Compound & Symmetry & Case & Functional & Remark & Result & measured \\
\hline
ZrTaF$_{6}$ & I4/mmm & - & PBEsol & - & highest zone-centre vibration of the computed cell 534.1 cm⁻¹ & - \\
LiSbSe$_{2}$ & Cm & - & PET-OMAD-S+D3(BJ) (machine-learned potential) & - & highest zone-centre vibration of the computed cell 261.0 cm⁻¹ & - \\
A7 Sb & - & - & PBE & - & highest zone-centre vibration of the computed cell 146.0 cm⁻¹ & - \\
Tl$_{2}$Ga$_{2}$SeTe$_{3}$ & Cmmm & - & PET-OMat-S (machine-learned potential) & - & highest zone-centre vibration of the computed cell 235.8 cm⁻¹; energy relative to the Fmm2 order -0.304 meV/atom & - \\
MnTe & R-3m & - & SevenNet-0 (machine-learned potential) & - & highest zone-centre vibration of the computed cell 166.2 cm⁻¹ & - \\
HfZrS$_{3}$O & Immm & ordered, space group Imm2, 57% unlike pairs & MACE-MPA-0 (machine-learned potential) & - & highest zone-centre vibration of the computed cell 442.6 cm⁻¹; energy relative to the Amm2 order 109.7 meV/atom & - \\
AgTaO$_{3}$ & R$\bar{3}$c & - & PBEsol & - & highest zone-centre vibration of the computed cell 903.8 cm⁻¹ & - \\
Li$_{2}$SrTaNbO$_{7}$ & Cmcm & - & SevenNet-l3i5 (machine-learned potential) & - & highest zone-centre vibration of the computed cell 866.3 cm⁻¹; energy relative to the I4mm order 0.539 meV/atom & - \\
H$_{2}$NiO$_{2}$ & C2/m & - & rVV10 & - & highest zone-centre vibration of the computed cell 3574 cm⁻¹; largest spin moment on one atom 1.576 μB & H2NiO2 (beta, brucite type, P-3m1): ordered moment = 2 μB (powder, for Ni, neutron diffraction) \\
InBPAs & Ima2 & - & LDA & - & highest zone-centre vibration of the computed cell 614.1 cm⁻¹; energy relative to the Pm order -0.444 meV/atom & - \\
Nb$_{3}$CN$_{2}$ & Pmmm & - & MACE-MPA-0 (machine-learned potential) & - & highest zone-centre vibration of the computed cell 580.8 cm⁻¹; energy relative to the Pmmn order 14.67 meV/atom & - \\
ZrTaGe2 & Immm, #71 & - & PET-MAD-S 1.6 (machine-learned potential) & - & highest zone-centre vibration of the computed cell 263.2 cm⁻¹ & - \\
CsKSnCl$_{6}$ & P4$_{2}$/mmc & - & MACE-MPA-0 (machine-learned potential) & - & highest zone-centre vibration of the computed cell 290.1 cm⁻¹; energy relative to the F-43m order -0.575 meV/atom & - \\
simple cubic Ge & Pm-3m & - & PET-OMat-S (machine-learned potential) & - & highest zone-centre vibration of the computed cell 92.74 cm⁻¹ & - \\
LaBiAl2O6 & P4/nbm & - & MACE-MPA-0 (machine-learned potential) & - & highest zone-centre vibration of the computed cell 711.2 cm⁻¹; energy relative to the I-42m order 1.104 meV/atom & - \\
MnNi$_{2}$Si & P4$_{2}$/mmc & - & PET-OMat-S (machine-learned potential) & not the ground state & highest zone-centre vibration of the computed cell 391.8 cm⁻¹; energy relative to the Fm-3m order 86.84 meV/atom & - \\
La$_{2}$GaAlO$_{6}$ & P4/mbm & - & MACE-MPA-0 (machine-learned potential) & - & highest zone-centre vibration of the computed cell 699.4 cm⁻¹; energy relative to the I4/m order 2.684 meV/atom & - \\
NbI4 & P4/mcc & - & MACE-MPA-0 (machine-learned potential) & doubtful: it relaxed to a cell whose proportions differ from the given one's by over 8% & highest zone-centre vibration of the computed cell 167.3 cm⁻¹ & - \\
TiSiO4 & F-43m & - & MACE-MPA-0 (machine-learned potential) & - & highest zone-centre vibration of the computed cell 1088 cm⁻¹ & - \\
simple cubic Si & - & - & PBE & - & highest zone-centre vibration of the computed cell 247.1 cm⁻¹ & - \\